First-principles data

PbSrSn₂O₆ (Fm-3m) by PW91 → bulk modulus 151 GPa
TaMo (Cmmm) by r2SCAN → bulk modulus 235 GPa
RbF (F-43m) by r2SCAN → bulk modulus 20 GPa; vs experiment: RbF (NaCl structure, Fm-3m): bulk modulus = 26.2 GPa (298 K, adiabatic)
6H-ZnS by PET-OMat-S (machine-learned potential) → bulk modulus 70 GPa; vs experiment: ZnS (F-43m): bulk modulus = 77.1 GPa
Ba₂SrTi₃O₉ (P3m1) by MACE-MPA-0+D3(BJ) (machine-learned potential) → bulk modulus 127 GPa
cubic perovskite BaTiO₃ by PBEsol → bulk modulus 179 GPa; vs experiment: bulk modulus = 200 GPa (cubic perovskite)
Bi₃AlO₆ (R3) by SevenNet-l3i5 (machine-learned potential) → bulk modulus 93 GPa
Mg₅CuO₆ (Cmmm) by MACE-MPA-0 (machine-learned potential) → bulk modulus 157 GPa
ZnGeN2 (R3m) by PBE → bulk modulus 145 GPa
SiGe (P6₃/mmc) by PBEsol → bulk modulus 84 GPa
V₂ZrSnH₂ (Pmm2) by PET-OMat-S (machine-learned potential) (remark: doubtful) → bulk modulus 131 GPa
TlScSSe (R3m) by SevenNet-l3i5 (machine-learned potential) → bulk modulus 43 GPa
TiTaRu₂ (P2/m) by PET-OMat-S (machine-learned potential) → bulk modulus 205 GPa
Hg₃Cd₄SeTe₆ (Cm) by PET-MAD-S 1.6 (machine-learned potential) → bulk modulus 39 GPa
Nb₃Te₅Se (Cm) by PET-OMat-S (machine-learned potential) → bulk modulus 61 GPa
VCr₂Sn (Fm-3m) by LDA (remark: doubtful) → bulk modulus 184 GPa
Hg2AsBr (P3m1) by optB88-vdW → bulk modulus 27 GPa
W (Im-3m) by PBE → bulk modulus 306 GPa; vs experiment: bulk modulus = 308 GPa (bcc, earlier compression experiment)
GaAlSb2 (R3m) by SevenNet-0 (machine-learned potential) → bulk modulus 45 GPa
MgSnN2 (P3m1) by PBE → bulk modulus 114 GPa
LaAl₂N₃ (P-3m1) by PET-OMAD-S (machine-learned potential) → bulk modulus 177 GPa
Ga₃PAs₂ (Imm2) by LDA → bulk modulus 79 GPa
Co2NiPt (I4/mmm) by EAM (force field) → bulk modulus 196 GPa
fcc Cu by PBEsol → bulk modulus 166 GPa; vs experiment: bulk modulus = 140 GPa (fcc)
BaSrRuHfO₆ (F-43m) by MACE-MPA-0 (machine-learned potential) → bulk modulus 167 GPa
TiCu (R-3m) by EAM (force field) (remark: doubtful: it relaxed to a cell whose proportions differ from the given one's by over 8%) → bulk modulus 90 GPa
HfTaSi₂ (Pmmm) by PET-OMat-S (machine-learned potential) → bulk modulus 150 GPa
ZrSnSe₄ (I-4) by SevenNet-0 (machine-learned potential) → bulk modulus 6 GPa
GaBi (F-43m), with the lattice vectors of GaSb by PBE → bulk modulus 59 GPa
GeSi₄C₅ (R3m) by SevenNet-l3i5 (machine-learned potential) → bulk modulus 204 GPa
Pd (Fm-3m) by PET-OMAD-S (machine-learned potential) → bulk modulus 206 GPa; vs experiment: bulk modulus = 180.8 GPa (298 K, isothermal)
Sc₃Al₂BN₆ (C2/m) by PBEsol → bulk modulus 171 GPa